Q: What does optB88-vdW give for HfTi$_{2}$GeO$_{8}$ in Imm2?
A: The calculated energy band gap is 1.5 eV.

In experiments on CoSb (P63/mmc), the formation enthalpy is -39.19 kJ/mol (powder, 298 K, high-temperature direct synthesis calorimetry).
Task: estimate the DFT-PBEsol result for NiAs-type cobalt monoantimonide.
Answer: E$_{f}$ -0.2 eV atom⁻¹

Q: What does DFT (r2SCAN) give for MgCu$_{4}$P$_{2}$ in P4$_{2}$/mnm (-2.4% biaxial strain in the (001) plane, other dimensions held)?
A: The mean nearest-neighbour distance is 2.315 angstrom, the minimum first-shell coordination distance d$_{min}$ of Mg is 2.690 angstrom and the longest center-to-vertex distance in the Mg coordination polyhedron is 3.140 angstrom.

Experimentally, unstrained BeS (F-43m) has a band gap of 5.5 eV.
Q: What does OFR2 give for zinc-blende beryllium monosulfide (+2% biaxial strain in the (110) plane)?
A: The calculated energy band gap is 3.2 eV.